Computed values

formula	space group	system	method	remark	result	experiment
TiPbAs2O8	C2/m	+4.5% biaxial (010) strain at constant perpendicular cell length	vdW-DF2	-	theoretical band gap 2.4 eV	-
Al4Bi3Sb	I4mm	-	r²SCAN	doubtful: it relaxed to a cell whose proportions differ from the given one's by over 8%; without LO-TO splitting	top optical phonon 328 cm⁻¹	-
L12 Pt3Co	-	-	PBEsol	-	elastic constant C12 215.6 GPa; elastic constant C44 130.8 GPa; largest spin moment on one atom 1.905 μB; Poisson's ratio (Hill average) 0.325; longitudinal speed of sound in a polycrystal 4.620 km/s; transverse speed of sound in a polycrystal 2.350 km/s	C44 102 GPa (L12 ordered (Cu3Au type), single crystal, 300 K, inelastic neutron scattering), ordered moment 1.64 μB (Cu3Au type, for Co, atomically ordered)
germane	C2/c	-	rev-vdW-DF2	-	density 1.935 g/cm³; mean distance to the nearest neighbour 1.308 Å; lattice constant c 4.729 Å; β of the conventional cell 96.10 °; shortest distance from Ge to another atom 1.678 Å	-
Ni3PtBa2	R-3m	[0001] axis strained uniaxially by +2%	PET-OMat-S (machine-learned potential)	-	energy relative to the unstrained cell 2.109 meV/atom; uniaxial stress, positive in tension 1.719 GPa	-
PbCuTiH6	F-43m	-	AM05	doubtful: it includes the strain energy of another functional's geometry	energy of formation 0.3 eV per atom	-
Na2Mn3Cl8	R-3m	spins 120° order	AM05	-	theoretical band gap 2.1 eV	-
HfSiC2	P-4m2	-	PBEsol	-	theoretical band gap 0.0 eV	-